DFT results

GGA-PBEsol predicts that Al2AsSb (space group R3m) ((10-10) biaxial strain, ε = +1.6%) has an energy difference ΔE with respect to the unstrained lattice of 4.834 meV atom⁻¹ and a mean in-plane stress (negative in compression) of 1.862 GPa.
GGA-PBEsol gives cubic spinel Rh2CuO4 (under 9 GPa pressure) (remark: doubtful: the average over energy may be far from the value at the Fermi level itself, and can even change the other way) a DOS within ~0.4 eV of EF of 0.635 states/eV per atom and a spin polarization P close to the Fermi level of -25.53 %.
GGA-PBE predicts that W2TaAg (space group Cmm2) has a mean atomic volume of 16.9 Å³ per atom.
GGA-PBEsol predicts that AlGaN2 (space group P3m1) (+2% [11-20] uniaxial strain, lateral dimensions fixed) has a computed E_gap of 2.66 eV.
LDA gives HgCaOS (space group P63mc) ((0001) biaxial strain, ε = -1.6%) an energy difference ΔE with respect to the unstrained lattice of 3.695 meV atom⁻¹ and a mean in-plane stress (negative in compression) of -1.966 GPa.
PBE+D3(BJ) predicts that Se (space group P3121) has a unit cell dimension a of 4.052 Å, a c-axis lattice parameter of 5.133 Å, a ρ_calc of 5.390 g/cc, a mean NN distance of 2.445 Å, a shortest center-to-vertex distance in the Se coordination polyhedron of 2.445 Å and a maximum first-shell bond length around selenium of 2.445 Å. Measurements on Se (P3121) find a = 4.3, c = 4.89 Å (diffraction) and a density of 4810 kg/m³ (grey).
LDA predicts that Sn2Cu3Ag3 (space group Pmm2) has a DOS within ~0.2 eV of EF of 0.255 states/eV per atom.
MACE-MPA-0 (machine-learned potential) predicts that ZnBeS2 (space group R3m) has a mean atomic volume of 17.3 Å³ per atom.
r²SCAN predicts that Janus SnSSe (space group P3m1) has a computed E_gap of 1.24 eV. Experiment gives SnSSe (alloy, P-3m1) a band gap of 1.59 eV (nanostructure, diffuse reflectance).
LDA gives a sheet of ZnBi2Te4 (+3.6% biaxial strain in its plane) (remark: doubtful) a hole conductivity effective mass (directional harmonic mean) of 0.358 m0.
GGA-PBE gives Ta2MgCaN4 (space group I-4m2) ((001) biaxial strain, ε = -0.75%) an ε⊥ (normal to the (001) plane) of 0.326 %.
r²SCAN gives Sr2RuSnO6 (space group P4/mmm) (remark: doubtful) a DOS within ~0.2 eV of EF of 0.200 states/eV per atom, a spin polarization P close to the Fermi level of -88.66 % and a largest atomic spin magnetic moment of 1.481 μ_B.
GGA-PBEsol gives CoW5 (space group Cmmm) (under 7.5 GPa pressure) a net spin moment of 0.25 μ_B/atom.
r2SCAN+D3(BJ) gives NaK2Cl3 (space group P-3m1) ((0001) biaxial strain, ε = +2.4%) a mean atomic volume of 27.6 Å³ per atom.
HSEsol predicts that a freestanding sheet of SnGeSe4 (under an in-plane biaxial strain of +2.4%) has an EA of 5.58 eV.
SevenNet-l3i5 (machine-learned potential) predicts that PtPdSi (space group Pm) (remark: without LO-TO splitting) has a top zone-centre optical mode of 386 1/cm.